Zn3Mn5O12 (P1)
functional: DFT-PBE
largest atomic moment: 3.58 μB
magnetisation: 0.00 T
lead of parallel spins over the best other order: -67 meV per magnetic atom

Pd2MnIn (Fm-3m)
functional: DFT-r2SCAN
remark: the magnetic order is undecided
largest atomic moment: 4.22 μB
magnetisation: 0.80 T
size of the spin polarisation at Fermi level: 18 %
lead of parallel spins over the best other order: 2 meV per magnetic atom
experimental value: ordered moment = 4.3 μB (powder, for Mn, neutron diffraction)

CoCaF4 (P2/c)
functional: PBE+U
largest atomic moment: 2.59 μB
magnetisation: 0.00 T
lead of parallel spins over the best other order: -5 meV per magnetic atom

Al2EuH8 (I4/m)
functional: DFT-r2SCAN
largest atomic moment: 6.72 μB
magnetisation: 0.46 T
lead of parallel spins over the best other order: 1 meV per magnetic atom

Mn2PaP2 (Pnma)
functional: DFT-r2SCAN
largest atomic moment: 2.86 μB
magnetisation: 0.00 T
size of the spin polarisation at Fermi level: 0.0 %
lead of parallel spins over the best other order: -59.4 meV per magnetic atom

TiTeCl2 (C2/m)
functional: r2SCAN+U+rVV10
largest atomic moment: 0.85 μB
magnetisation: 0.00 T
lead of parallel spins over the best other order: -5 meV per magnetic atom

AuTm4N3 (P63/mmc)
functional: DFT-r2SCAN
remark: 4f moments left out
largest atomic moment: 0.09 μB
magnetisation: 0.09 T
size of the spin polarisation at Fermi level: 15 %

FeLi4Sb2 (P-4m2)
functional: DFT-r2SCAN
largest atomic moment: 2.99 μB
magnetisation: 0.00 T
size of the spin polarisation at Fermi level: 0.0 %
lead of parallel spins over the best other order: -195 meV per magnetic atom